First-principles data

Sr2MnS3 (space group Pmn21) by DFT (r2SCAN) -> magnetic moment per atom 0.00 μB/atom
monoclinic B5 C36 N5 (space group Cm) by DFT (r2SCAN) -> magnetic moment per atom 0.00 μB/atom
LaAl3N4 (space group I-42m) by DFT (r2SCAN) -> magnetic moment per atom 0.00 μB/atom
tetragonal Fe3 Ge1 (space group I4/mmm) by DFT (r2SCAN) -> magnetic moment per atom 1.92 μB/atom [experiment: Fe3 Ge1 (P63/mmc): net moment = 1.64 μB/atom (give or take 0.09, at 5 K, by vibrating-sample magnetometry, on a polycrystal)]
monoclinic B1 Hf2 (space group C2/m) by DFT (r2SCAN) -> magnetic moment per atom 0.00 μB/atom
vaterite-type YBO3 (space group C2/c) by DFT (r2SCAN) -> magnetic moment per atom 0.00 μB/atom
orthorhombic Ba3 Ni1 Te4 (space group Cmcm) by DFT (r2SCAN) (remark: the magnetic order is undecided) -> magnetic moment per atom 0.00 μB/atom
monoclinic Al1 Ga1 O5 Pt1 (space group P2/c) by DFT (r2SCAN) -> magnetic moment per atom 0.00 μB/atom